K4I3Cl [Pm-3m] by PET-MAD-S 1.6+D3(BJ) (machine-learned potential) (remark: without LO-TO splitting) => highest Γ-point phonon frequency 138 cm-1
rock-salt LaN, -2.4% uniaxial deformation along [001] by MACE-MPA-0 (machine-learned potential) => energy difference ΔE with respect to the unstrained lattice 5.131 meV per atom, stress along the uniaxial loading direction (positive for tension) -3.829 GPa
Pt3Cd3Sn2 [Pmm2] by PBE => volume 21.4 Å3/atom
AgSbTi2O6 [R3] by PBE => calculated smallest direct gap 2.572 eV
WMoO6 [P4mm], -0.5% equibiaxial strain in (001) by PET-MAD-S 1.6 (machine-learned potential) => energy difference ΔE with respect to the unstrained lattice 0.791 meV per atom, half-trace of the in-plane stress tensor (compression negative) -1.794 GPa
Mg6Zn2Te7Se [Imm2], -2.25% equibiaxial strain in (001) by PBEsol => volume 24.7 Å3/atom
ZrSnSe4 [P-3m1], -2.4% equibiaxial strain in (0001) by PBE+D3(BJ) => volume 24.1 Å3/atom
rhombohedral Sb2Se3 [R-3m] by PET-OMAD-S+D3(BJ) (machine-learned potential) => bulk modulus B 49 GPa; vs expt.: Sb2Se3 (Pnma): bulk modulus = 32.7 GPa (powder, pressure-volume equation of state)
alpha-Ge by PBE => G_H 44.76 GPa, Young's modulus E in the Hill approximation 107.4 GPa, C11 104.4 GPa, C12 37.24 GPa, C44 54.26 GPa, Hill-averaged Poisson ratio 0.200; vs expt.: shear modulus = 54.8 GPa, Young's modulus = 128 GPa, C11 = 129 GPa (cubic, single crystal, 298 K), C12 = 48.3 GPa (single crystal, 300 K), C44 = 66.799 GPa (diamond, single crystal, 298 K), Poisson's ratio = 0.278 (close to -s12/s11, cube-axis value)
Cu3Hg3P4 [P-43m] by PBE+D3(BJ) => calculated bandgap energy 0.00 eV
defect chalcopyrite CdAl2S4, +1.2% equibiaxial strain in (110) by SCAN => calculated smallest direct gap 3.347 eV; vs expt.: unstrained CdAl2S4 (I-4): band gap = 3.94 eV (single crystal, 85 K, transmittance and reflectance)
BiTaSe4, sheet, +1% uniaxial strain in its plane, at right angles to a shortest lattice vector by PBE => lattice parameter a 3.627 Å, unit cell dimension b 6.939 Å, avg. NN distance r_NN 2.640 Å, thickness between the outermost atoms 3.458 Å, shortest bond length from Ta to its first coordination sphere 2.507 Å, largest Ta–ligand distance in the first coordination shell 2.676 Å
Fe3CoB4 [C2221] by PBEsol => net magnetic moment μ 0.52 Bohr magnetons per atom
GeSn2N4 [P2_1/m], +5.4% shear, axes [100] and [010] by LDA => CBM effective mass 0.14 m_e
rock-salt CdO by LDA => ΔE_f -1.25 eV/atom; vs expt.: formation enthalpy = -254.6 kJ/mol (cubic, 293 K)
Cu3In2AlO6 [C2/m] by PBEsol => CBM effective mass 0.51 m_e
SiSn [R3m] by r2SCAN => mean density of states in a window of roughly ±0.4 eV centred on E_F 0.121 states/eV per atom
InGa2AlSe6 [R3] by PBEsol => density ρ 5.697 g/cm3, avg. NN distance r_NN 2.540 Å, lattice parameter a 6.561 Å, c-axis lattice parameter 17.71 Å, average distance from the Se site to the atoms in its nearest-neighbour shell 2.600 Å
YAlO3 [Cm] by r2SCAN => CBM effective mass 0.79 m_e
Bi2ScAlO6 [P4/mmm] by RPBE (remark: doubtful: it includes the strain energy of another functional's geometry) => ΔE_f -1.82 eV/atom
In3GaSe4 [I422], under an applied pressure of 0.5 GPa by HSEsol => calculated smallest direct gap 0.411 eV
SnSiGe2 [P3m1], [1-100] axis strained by +3.6%, remaining dimensions unchanged by PET-MAD-S 1.6 (machine-learned potential) => energy difference ΔE with respect to the unstrained lattice 10.02 meV per atom, stress along the uniaxial loading direction (positive for tension) 3.545 GPa
Gd2Y6Rh5C12 [C2/m] by PBE+U => net magnetic moment μ 0.00 Bohr magnetons per atom
TaSe2, 2D sheet, uniaxial strain ε_xx = +3%, x ∥ shortest lattice vector by PBEsol => E_vac − E_F 5.46 eV